Simulation summary

Measurements on unstrained MoS2 (P63/mmc) find a highest zone-centre phonon of 470 cm⁻¹ (300 K, infrared reflectivity). r2SCAN+D3(BJ) gives 3R-MoS2 (R3m) (+3% uniaxial strain along [0001]) (remark: without LO-TO splitting) a highest Γ-point phonon frequency of 471 cm-1.
PBEsol gives Ba4As2HBr (#166) (under biaxial strain of +1.5% in the (0001) plane) (remark: without LO-TO splitting) a highest Γ-point phonon frequency of 560 cm-1.
r2SCAN-L predicts that Mg2Zn5O7 (#160) (remark: doubtful: it includes the strain energy of another functional's geometry) has a ΔH_f of -1.92 eV/atom.
PBEsol gives InGa4P5 (#119) a mean atomic volume of 21.1 Å³/atom.
HSE12s gives AlSiCN (#156) (under biaxial strain of -1.5% in the (11-20) plane) a calculated band-gap energy of 4.47 eV.
PET-MAD-S 1.6 (machine-learned potential) gives Ca3In2Al (#65) a minimum optical phonon frequency ω_min at the Γ point (imaginary modes negative) of 32.35 cm-1.
HSE06 predicts that hafnium monosilicide (#63) has a calculated band-gap energy of 0.00 eV.
PBEsol gives HfTi2In3 (#164) a c33 of 187.7 GPa, a c44 of 26.02 GPa, a ν_VRH of 0.356, a speed of sound (longitudinal, polycrystalline) of 4.008 km s⁻¹, a v_t (polycrystal) of 1.896 km s⁻¹ and a θ_D from the mean sound velocity of 235.4 K.
When BaTa2O6 (hexagonal, P6/mmm) is measured, the density is 7.65 g/cm³ (experimental density). r2SCAN gives BaTa2O6 (P4/mmm) a unit cell dimension a of 3.966 Å, a c of 8.085 Å, a density ρ of 7.771 g/cm³ and an average nearest-neighbour interatomic distance of 2.067 Å.
r2SCAN-L predicts that Ga2BAs2Sb (Imm2) has an orientationally averaged effective hole mass (harmonic average) of 0.133 m_e.
PBEsol gives scandium orthoniobate (#15) (using the LuNbO4 cell parameters) a minimum optical phonon frequency ω_min at the Γ point (imaginary modes negative) of 103.9 cm-1, a mean clamped-ion dielectric constant of 5.580 and a n_avg (long-wavelength limit, mean over directions) of 2.362.
PBEsol predicts that SrCu2 (#191) has a c13 of 36.27 GPa, a c33 of 61.12 GPa, a c44 of 28.11 GPa, a direction-averaged Drude plasma frequency of 5.149 eV, an ab-plane unscreened plasma frequency of 5.538 eV and a Drude ħω_p (c-axis component) of 4.266 eV.